DFT results

HSEsol predicts that CsCl-type GdRh has an atomic volume of 20.0 A^3/atom. When it is measured, the volume is 20.27 Å³/atom (diffraction).